spinel Yb2MgS4: calculated and measured properties

Band gap. Calculations give 0.11 eV with DFT (r2SCAN), 2.24 eV with hybrid DFT (HSE06) and 0.11 eV with r2SCAN+rVV10. In the lab it is 2.5 eV (cubic).

Volume. Calculations give 23.55 Å³/atom with r2SCAN+rVV10 and 23.83 Å³/atom with DFT (r2SCAN). In the lab it is 23.49 Å³/atom (diffraction).